First-principles data

formula, symmetry, system, functional, remark, result, experiment
FeNi₂, I4/mmm, -, AM05, doubtful: it includes the strain energy of another functional's geometry, formation energy -0.02 eV per atom, -
AlTaO₄(001) slab, C2/m, 18.5 Å film, PBE0@PBE, -, computed E_gap 6.45 eV, -
Tl₂WCl₆, Fm-3m, -, GGA-PBE, -, DOS within ~0.2 eV of E_F 1.209 states/eV per atom, -
Sn2S3Te, P3m1, "neutral S vacancy (site 2 of 3), 24-atom cell", r2SCAN+rVV10, -, DOS within ~0.4 eV of E_F 0.238 states/eV per atom, -
YAlO₃, R-3c, -, SevenNet-0 (machine-learned potential), -, average volume per atom 10.4 Å³ per atom, YAlO3 (P63/mmc): volume = 12.34 Å³/atom (diffraction)
TaNb₃N₄, P-6m2, "neutral point defect Vac_N (next to 6 Nb), 32-atom cell", r²SCAN, -, DOS within ~0.4 eV of E_F 0.307 states/eV per atom, -
rhombohedral Sb2Te3, R-3m, under +3% of biaxial strain in the (0001) plane, r2SCAN+rVV10, doubtful, computed occupied-unoccupied gap 0.063 eV, -
elpasolite Rb₂KCrF₆(110) slab, -, 12.7 Å film, GGA-PBE, -, largest local magnetic moment (spin contribution) 2.355 Bohr magnetons, -